First-principles data

r²SCAN predicts that RhFeSr2O6 [I4/mmm] has a cell volume per atom of 11.8 Å³/atom.

GGA-PBE predicts that NbRbN2 [R-3m] has a ΔHf of -0.56 eV per atom.

r²SCAN gives Y3Gd2P4 [R-3m] a site magnetic moment (max.) of 7.13 μ_B, a spontaneous magnetization of 0.00 T, an absolute DOS spin polarization at EF of 0.0 % and a ferromagnetic stabilization energy relative to the lowest competing magnetic order of -23 meV per magnetic atom.

r2SCAN+U predicts that CrInO3 [R3c] has a net spin moment of 0.60 Bohr magnetons per atom.

r²SCAN predicts that SiO5S [I212121] has a density of 1.97 g/cm3 and a cohesive energy Ec of 5.04 eV per atom.

GGA-PBE gives LaCN2I [P21/m] (compare: mixture) a volume per atom (PBE) of 23.19 Å³/atom and a ΔEf (PBE) of -0.956 eV per atom.

r2SCAN+D4 predicts that AgBi3S5 [C2/m] has a cell volume per atom of 24.6 Å³/atom. When it is measured, the volume is 24.46 Å³/atom (diffraction).

r²SCAN gives magnesium fluosilicate (MgSiF6) [P21/c] a computed minimum direct energy gap of 8.89 eV.

r2SCAN+rVV10 predicts that Cs2LiPdCl6 [P4/mmm] has a ΔHf of -1.70 eV per atom.

r2SCAN (on a learned potential's structures, which DFT didn't relax again where its forces were small, with any size correction from that potential's own relaxations) gives Li2SiS3 [Cc] (ion: Li, by: vacancy, directions: 1) a lithium vacancy migration energy of 0.26 eV.

r2SCAN+rVV10 predicts that NbVP2S6 [C2] has a density of 3.37 g/cm3, a ΔE vs. competing phases of 116 meV/atom and a cohesive energy Ec of 4.42 eV per atom.

r²SCAN gives potassium manganate(V) (K3MnO4) [I-42m] a net spin moment of 0.00 Bohr magnetons per atom.